formula	space group	method	volume [Å³ per atom]	observed
monoclinic BiSnSbTe$_4$	#12	GGA-PBEsol	31.2	-
B2 AgSc	-	GGA-PBEsol	19.3	volume 19.86 Å³/atom (diffraction)
tetragonal LaSbTe	#129	MACE-MPA-0 (machine-learned potential)	31.8	-
rutile ZnF2	P42/mnm	GGA-PBEsol	11.7	volume 11.56 Å³/atom (293 K, diffraction)